Calculated properties

Q: What does GGA-PBEsol give for the (111) surface of face-centered cubic nickel (film 10.0 angstroms in thickness)?
A: The DOS within ~0.2 eV of E_F is 1.746 states/eV per atom, the spin polarization near E_F is -80.71 % and the max. atomic spin moment m_s is 0.642 μ_B.

Task: estimate the DFT-LDA result for MnFe4B2Si (#140) (remark: doubtful: it includes the strain energy of another functional's geometry).
Answer: formation enthalpy -0.4 eV/atom

Task: estimate the WC result for the (100) surface of Fe2CoNi (#51) (film 3.5 angstroms in thickness).
Answer: net magnetic moment μ 2.0 μB/atom

Task: estimate the GGA-PBEsol result for a neutral native N interstitial in La2NCl3 (#72) (24 atoms/cell).
Answer: maximum host-atom displacement 1.135 Å

Task: estimate the GGA-PBEsol result for the (11-20) surface of TaWN2 (#156) (film 4.5 angstroms in thickness).
Answer: mean nearest-neighbour distance 1.994 Å, extent of the slab's atomic coordinates along the surface normal 3.292 Å and shortest interatomic distance d_min 1.937 Å

Q: What does TPSS give for a (001)-cut slab of ordered Hf0.5Ti0.5O2 (roughly 7 angstroms thick, using the ordered phase's crystallographic axes)?
A: The theoretical band gap is 3.2 eV.

Task: estimate the r²SCAN result for the (110) surface of EuO (europium(II) oxide) (#225) (film 8.8 angstroms in thickness).
Answer: net magnetic moment μ 3.5 μB/atom

Task: estimate the r²SCAN result for the (11-20) surface of MgHgSeTe (#160) (film 6.7 angstroms in thickness).
Answer: conduction band minimum below the vacuum level 3.8 eV

Q: What does GGA-PBE give for the (010) surface of TaNbP2 (Imm2) (8.4 Å film)?
A: The WF is 4.7 eV.

Task: estimate the GGA-PBEsol result for KTiSe2 (R3m).
Answer: lattice parameter a 3.731 Å, c 22.87 Å, crystal density 4.427 g/cm^3, mean nearest-neighbour distance 2.742 Å and shortest interatomic distance d_min 2.602 Å

Q: What does GGA-PBEsol give for the neutral Ga vacancy (4-fold site) in Ga2NAs (#156) (36 atoms per supercell, pure elements as reference)?
A: The E_form is 0.6 eV.

In the lab, GaAl2N3 (alloy, P63mc) shows a band gap of 4.87 eV (film, optical transmittance and reflectance).
Q: What does RPBE give for GaAl2N3 (#36)?
A: The theoretical band gap is 3.6 eV.

Q: What does GGA-PBEsol give for K4Na4SiGe3As8 (C2) (remark: doubtful: it includes the strain energy of another functional's geometry)?
A: The E_mix (ref. KNaGeAs2 and KNaSiAs2, both Ima2) is 0.562 meV/atom.

Task: estimate the GFN1-xTB (tight binding) result for the neutral S vacancy (site 2 of 4) in TiMoS2Se2 (#156) (36 atoms/cell) (remark: doubtful: it relaxed to a cell whose proportions differ from the given one's by over 8%).
Answer: DOS within ~0.4 eV of E_F 0.511 states/eV per atom

Task: estimate the MACE-MPA-0 (machine-learned potential) result for the (11-20) surface of TaNbFe4Al2 (#166) (film 6.3 angstroms in thickness).
Answer: E_surf 2.2 J m⁻²

When SiO2 (phase not stated) is measured, the electron affinity is 0.9 eV.
Q: What does r²SCAN give for the (100) surface of rutile-type silicon dioxide (film 10.6 angstroms in thickness)?
A: The conduction band minimum below the vacuum level is 3.7 eV.

Task: estimate the optB88-vdW result for Ti3F6Br4Cl2 (#12) (remark: doubtful: the cell and its end members may not have kept one structure).
Answer: E_mix (ref. TiF2Cl2 and TiF2Br2, both Cmmm) -0.397 meV/atom

Task: estimate the GGA-PBE result for Zn-site Ga in CaZn2Sb2 (#164) (1-in-12 replacement).
Answer: lattice parameter a 4.522 Å, c 7.438 Å, mean distance between the dopant and its 4 nearest neighbours 2.780 Å and lattice volume change on a per-atom basis 0.675 %

Q: What does WC give for the (10-10) surface of wurtzite ZnS (P63mc) (10.0 Å film) (remark: doubtful: it includes the strain energy of another functional's geometry)?
A: The E_surf is 0.5 J m⁻².

Task: estimate the PET-OMat-S (machine-learned potential) result for Al4As2PSb (Cm).
Answer: bulk modulus B_0 64 GPa

Q: What does DFT-LDA give for ZrMoS3Te (#156) (remark: doubtful: it includes the strain energy of another functional's geometry)?
A: The formation enthalpy is -1.1 eV/atom.

Q: What does GGA-PBEsol give for a neutral native O interstitial in SrPbTi2O6 (#38) (30 atoms/cell)?
A: The maximum host-atom displacement is 0.840 Å.

Q: What does r²SCAN give for a neutral native N interstitial in ordered W0.5Mo0.5N (#44) (32 atoms/cell)?
A: The DOS within ~0.4 eV of E_F is 0.440 states/eV per atom.

Q: What does DFT-LDA give for the neutral As vacancy (next to 2 Al, 1 Ga and 1 In) in InGaAlAs3 (#8) (36 atoms/cell) (remark: doubtful)?
A: The cell spin magnetic moment is 0.436 μ_B and the max. atomic spin moment m_s is 0.022 μ_B.

Task: estimate the GGA-PBE result for the (100) surface of NbNiAl2 (I-4m2) (3.8 Å film) (remark: doubtful).
Answer: DOS within ~0.2 eV of E_F 0.627 states/eV per atom

Task: estimate the DFT-LDA result for the (11-20) surface of Al2NP (#156) (film 5.2 angstroms in thickness).
Answer: E_surf 0.9 J m⁻²

Q: What does GGA-PBEsol give for the neutral Y vacancy in LaYB4C4 (#83) (40 atoms/cell)?
A: The mean outward NN displacement Δr around the defect is 0.023 Å and the maximum host-atom displacement is 0.068 Å.

Task: estimate the r²SCAN result for the (001) surface of CsI3 (caesium triiodide) (#62) (film 5.0 angstroms in thickness).
Answer: mean nearest-neighbour distance 3.155 Å, extent of the slab's atomic coordinates along the surface normal 5.030 Å and shortest interatomic distance d_min 2.850 Å

Task: estimate the GGA-PBE result for Zr4CN3 (#221).
Answer: crystal density 7.045 g/cm^3, mean nearest-neighbour distance 2.311 Å, lattice parameter a 4.622 Å, mean bond length at the N site for 6-fold coordination 2.311 Å and mean bond length at the C site for 6-fold coordination 2.311 Å

Q: What does GGA-PBE give for CoAgAs2 (#164)?
A: The lowest q = 0 optical phonon frequency ν_opt (minus sign if imaginary) is 64.60 cm-1.

Task: estimate the r²SCAN result for In2GaAl3Sb6 (Cm).
Answer: formation enthalpy -0.2 eV/atom

Q: What does GGA-PBE give for the (100) surface of CaYAgGe (C2/m) (11.0 Å film)?
A: The DOS within ~0.2 eV of E_F is 0.632 states/eV per atom.